TPSSh run on V2O5 (P-1), Y substituting for V (5-fold site), 1 in 8 (remark: doubtful: a hybrid seldom loses a moment, so this one has probably kept a false state from its start) finished: computed widest gap near the Fermi level = 1.180 eV, computed gap between filled and empty levels = 1.180 eV, net spin moment of the cell = 0.000 μB, largest spin moment on one atom = 0.057 μB; vs expt.: undoped V2O5 (orthorhombic alpha-V2O5, Pmmn): optical gap = 2.47 eV (powder, UV-Vis absorption)